Simulation summary

At the HSE06 level, pyrite-type magnesium dioxide (+3% uniaxial deformation along [001], cell otherwise fixed) shows a lowest zone-center optical phonon frequency (negative if imaginary) of 222.0 cm^-1.
At the HSE06 level, Al$_2$Cd$_3$La (P6/mmm) shows a near-Fermi-level density of states (DOS, window half-width ≈ 0.2 eV) of 0.506 states/eV per atom.
According to PET-OMAD-S (machine-learned potential), YScV2O8 (I-4m2) has an incompressibility of 141 GPa.
According to LDA, AlIn$_3$N$_3$Sb (Pmm2) has a lowest zone-center optical phonon frequency (negative if imaginary) of 72.20 cm^-1.
At the DD-r²SCANH level, ZnCdHgAsI3 (Pm) shows a computed band-gap energy of 2.17 eV.
According to r²SCAN+D3(BJ), ScTeBr (C2/m) has an atomic volume of 34.9 A^3/atom.
At the SG4 level, Ge$_3$PtSr (Fmm2) shows a near-Fermi-level density of states (DOS, window half-width ≈ 0.4 eV) of 0.312 states/eV per atom.
According to HSE06, molybdenum (Mo) (+1.6% isotropic strain within the (111) plane) has a computed band-gap energy of 0.00 eV. Measurements on unstrained Mo (Im-3m) find a band gap of 0 eV (a metal, no gap).
According to PET-MAD-S 1.6+D3(BJ) (machine-learned potential), F$_7$LuNaY (Amm2) has a formation enthalpy of -4.09 eV per atom.
At the MACE-MPA-0 (machine-learned potential) level, Cd$_4$HgSe$_6$Zn (P3m1) shows a lowest zone-center optical phonon frequency (negative if imaginary) of 18.82 cm^-1.
According to PBEsol, InNZn$_2$ (R$\bar{3}$m) has a ρ$_{0λ}$ within the basal plane of 14.85 10⁻¹⁶ Ω m², a ν (Hill average) of 0.302, a speed of sound (longitudinal, polycrystalline) of 4.302 km/s, a transverse sound velocity v$_t$ of the polycrystalline aggregate of 2.291 km/s and an elastic-constant Debye temperature T$_D$ of 310.9 K.
At the PBEsol level, Br$_6$Cs$_2$GaNa (Fm$\bar{3}$m) (constrained to the Cs$_2$NaInBr$_6$ lattice) shows a computed minimum vertical band gap of 1.483 eV.
At the PBEsol level, HfCu2 (P6/mmm) (+2.25% biaxial strain in the (0001) plane, other dimensions held) (remark: without LO-TO splitting) shows a top zone-centre optical mode of 217 cm^-1.
At the PET-OMat-S (machine-learned potential) level, GeI$_6$SbTl (P312) shows a formation enthalpy of -0.55 eV per atom.
According to SOGGA, InP (I4/m) (at 1 GPa) has an atomic volume of 20.3 A^3/atom. Experiment gives InP (F-43m) at ambient pressure a volume of 25.03 Å³/atom (diffraction).
At the PBEsol level, BaInRhSn (R3m) shows a near-Fermi-level density of states (DOS, window half-width ≈ 0.2 eV) of 0.656 states/eV per atom, an average electron speed at the Fermi level of 4.491 10⁵ m/s, a modulus of rigidity (Hill average) of 23.14 GPa, a polycrystalline Young's modulus (Hill) of 61.15 GPa, a single-crystal elastic constant C11 of 104.5 GPa and a single-crystal elastic constant C12 of 57.16 GPa.
At the r²SCAN level, BeCdSe$_2$ (Cm) (pressure: 1 GPa) shows a unit-cell parameter a of 12.99 angstrom, a b lattice parameter of 3.890 angstrom, a unit-cell parameter c of 7.031 angstrom, a D$_{calc}$ of 5.280 g/cm3 and an average nearest-neighbour interatomic distance of 2.331 angstrom.
At the vdW-DF-C09 level, MgNbCu4 (F-43m) (remark: doubtful: it includes the strain energy of another functional's geometry) shows a formation enthalpy of 0.08 eV per atom.
At the HSE06 level, Mg$_2$O$_3$Sr (Immm) shows a computed band-gap energy of 4.92 eV.
At the r²SCAN level, Ta$_2$V$_5$ (I4/mmm) (constrained to the Ta$_2$Nb$_5$ lattice) shows a near-Fermi-level density of states (DOS, window half-width ≈ 0.2 eV) of 1.856 states/eV per atom.
According to PBEsol, BaO$_6$Sr$_2$W (C2/m) has a m$_e$* of 0.84 mₑ.
According to r²SCAN+D3(BJ), selenious anhydride (SeO$_2$) (C2/c) (remark: doubtful: it relaxed to a cell whose proportions differ from the given one's by over 8%; without LO-TO splitting) has a top zone-centre optical mode of 764 cm^-1.
According to PBEsol, Bi2Te5 (Fdd2) (remark: without LO-TO splitting) has a top zone-centre optical mode of 148 cm^-1.
At the rVV10 level, GeS$_5$Sb$_2$Sn (R3m) shows a formation enthalpy of -0.39 eV per atom.
According to PET-OMat-S (machine-learned potential), AgAlZr$_6$ (P4/mmm) has a formation enthalpy of -0.15 eV per atom.
According to PBEsol, AgCd (R$\bar{3}$m) (remark: doubtful) has an average electron speed at the Fermi level of 12.90 10⁵ m/s.
According to PBEsol, alpha-ZnP2 (P43212) (+3% biaxial strain in the (001) plane, other dimensions held) has an ε(0) of 11.5. Experiment gives unstrained ZnP2 (P21/c) a static permittivity of 9.1 (along a).
According to r²SCAN+SOC, Ti$_3$Y (Cmcm) has an atomic volume of 20.4 A^3/atom.
At the r²SCAN level, Sc2ZnHfO6 (R3) shows an atomic volume of 11.7 A^3/atom.
According to PBEsol, Cu$_2$InSn$_4$ (R$\bar{3}$m) has a formation enthalpy of 0.00 eV per atom.
According to r²SCAN+rVV10, Sc$_4$Te$_3$ (R$\bar{3}$m) (constrained to the Sc$_4$Se$_3$ lattice) has a near-Fermi-level density of states (DOS, window half-width ≈ 0.2 eV) of 0.501 states/eV per atom.
According to BEEF-vdW, AgInSeTe (I2$_1$2$_1$2$_1$) (remark: doubtful: the gap is so narrow that the bands may be crossed or inverted) has a computed minimum vertical band gap of 0.040 eV.